Crystal; Space group; Case; Method; Remark; Electron effective mass [m_e]; experimental value
B4 magnesium selenide; -; (0001) plane strained biaxially by +2%; PBEsol; -; 0.19; -
CaZn2P2; P-3m1; -1% uniaxial strain along [0001]; RPBE+D3; -; 0.34; -
alpha-Zr₂N₂S; -; -; LDA; -; 0.42; -
MgZnO₂; #115; (100) plane strained biaxially by +2%; PBEsol; -; 0.25; -
CsAu; Pm-3m; -; PBEsol; -; 0.21; -
zinc-blende ZnSe; F-43m; +0.75% biaxial strain in the (001) plane; r²SCAN+D3(BJ); -; 0.13; unstrained ZnSe (cubic, F-43m): electron mass 0.16 m_e
CdZnSe₂; #115; -; WC; -; 0.07; -
MgHgZnTe3; P3m1; -; LDA; -; 0.05; -
cadmium thiogallate (CdGa₂S₄); -; -; r2SCAN; -; 0.24; electron mass 0.19 m_e (single crystal, in the basal plane, 10 K, analysis of measured exciton spectra)
GaAl2BN4; I-42m; +1.6% biaxial strain in the (100) plane; revTPSS; -; 0.40; -
indium monophosphide; -; -; PBEsol; -; 0.04; electron mass 0.077 m_e (conductivity)
InAlP₂; #115; (100) plane strained biaxially by +2.4%; GLLB-SC; doubtful; 0.32; -
SrGaSiH; #156; (0001) plane strained biaxially by +1.2%; PBEsol; doubtful: the gap is so narrow that the bands may be inverted; 0.28; -
vacancy-ordered double perovskite rubidium hexachlorostannate(IV); #225; -; PBEsol; -; 0.47; -
cadmium monosulfide; #186; keeping the CdSe lattice; r2SCAN; -; 0.14; unstrained CdS (P63mc): electron mass 0.21 m_e (average weighted mass)
aluminium nitride; -; (0001) plane strained biaxially by -1%; PBE; -; 0.30; -
3C-SiC; F-43m; -; revPBE+D3; -; 0.30; electron mass 0.31 m_e (zincblende)
Cs₃KI₄; #221; -; PBE; -; 0.37; -
Li4I3Cl; Pm-3m; -; r2SCAN; -; 0.40; -
InAl₂P₂As; #119; -; PBE; doubtful; 0.34; -
rock salt rubidium iodide; #225; -; GLLB-SC; -; 0.37; electron mass 0.72 m_e (polaron mass, cyclotron resonance)
lithium fluoride; -; (111) plane strained biaxially by -0.5%; PBE; -; 0.84; -
cubic BaF2; Fm-3m; -; optB88-vdW; -; 0.48; -
AlBAs₂; #160; -; PBEsol; -; 0.32; -